DFT results

compound & space group & theory & atomic volume [Å³/atom] & expt. \\
\hline
zinc-blende AlN & - & GGA-PBEsol & 10.5 & AlN (P63mc): volume 10.43 Å³/atom (diffraction) \\
Ca$_2$SeO & P4/mmm & MACE-MPA-0 (machine-learned potential) & 20.9 & - \\
cubic ZrO$_2$ & Fm$\bar{3}$m & PET-OMAD-S (machine-learned potential) & 10.8 & volume 11.34 Å³/atom (diffraction) \\
Na$_3$AgLi$_4$S$_4$ & P$\bar{4}$3m & PBE+D3(BJ) & 18.2 & - \\
Ti$_4$Ni$_4$PtGeSi$_2$ & Pm & PET-OMat-S (machine-learned potential) & 13.9 & - \\
ordered Zr$_{0.25}$Hf$_{0.75}$O$_2$ & C2/m & MACE-MPA-0 (machine-learned potential) & 12.9 & - \\
ordered InAs$_{0.25}$P$_{0.75}$ & P$\bar{4}$3m & MACE-MPA-0 (machine-learned potential) & 27.4 & - \\
CoB & Pnma & GGA-PBEsol & 7.5 & volume 7.86 Å³/atom (diffraction) \\
Ba2LaRuO6 & R-3 & optB88-vdW & 16.0 & Ba2LaRuO6 (P-1): volume 15.59 Å³/atom (diffraction) \\
LiAg$_2$Au & Fmmm & GGA-PBE & 17.1 & - \\
alpha-NaH$_2$N & - & PET-OMAD-S (machine-learned potential) & 11.4 & volume 11.79 Å³/atom (diffraction) \\
Ba2YScSe5 & Cmc21 & r²SCAN & 29.7 & - \\
Ca$_2$NH & P$\bar{3}$m1 & PET-OMat-S+D3(BJ) (machine-learned potential) & 15.7 & Ca2NH (Fd-3m): volume 16.28 Å³/atom (293 K, diffraction) \\
Hf$_2$Zr$_2$Ni$_7$Ge$_6$ & Fmmm & GGA-PBE & 14.7 & - \\
Rb$_2$O & R$\bar{3}$m & GGA-PBE & 34.7 & Rb2O (Fm-3m): volume 25.52 Å³/atom (diffraction) \\
CrNiTe$_2$ & P$\bar{3}$m1 & PET-OMat-S (machine-learned potential) & 20.0 & - \\
Mg & Im-3m & GGA-PBEsol & 22.5 & Mg (P63/mmc): volume 23.24 Å³/atom (diffraction) \\
WN & P63mc & GGA-PBE & 11.9 & WN (P-6m2): volume 10.23 Å³/atom (diffraction) \\
Si4C2SnGe & Pm & GFN1-xTB (tight binding) & 17.3 & - \\
zinc-blende AlP & F-43m & CHGNet 0.3.0 (machine-learned potential) & 20.9 & - \\
TiTaVC$_3$ & I4mm & GGA-PBEsol & 10.0 & - \\
RbBS$_3$ & P2$_1$/c & r²SCAN & 23.9 & volume 23.33 Å³/atom (diffraction) \\
WTaGe2Si2 & F222 & PET-OMAD-S (machine-learned potential) & 14.6 & - \\
CdMgSTe & P3m1 & PET-OMat-S+D3(BJ) (machine-learned potential) & 28.6 & - \\
Sb2Te3 & Immm & GGA-PBEsol & 30.6 & Sb2Te3 (R-3m): volume 31.97 Å³/atom (302 K, diffraction) \\
CsPbBr$_2$Cl & P4/mmm & r²SCAN & 40.1 & - \\
β-quartz SiO$_2$ & - & GGA-PBE & 14.0 & volume 13.23 Å³/atom (diffraction) \\
CsCl-type CsBr & Pm$\bar{3}$m & GGA-PBE & 42.1 & - \\
α-cristobalite GeO$_2$ & P4$_1$2$_1$2 & DFT-LDA & 13.7 & GeO2 (P42/mnm): volume 9.20 Å³/atom (diffraction) \\
ScGa3O6 & R3 & r²SCAN & 10.1 & - \\
InTe & I4/mcm & MACE-MPA-0 (machine-learned potential) & 33.9 & InTe (Fm-3m): volume 29.22 Å³/atom (diffraction) \\
CoCuAl$_4$ & P4/mmm & GGA-PBEsol & 15.3 & - \\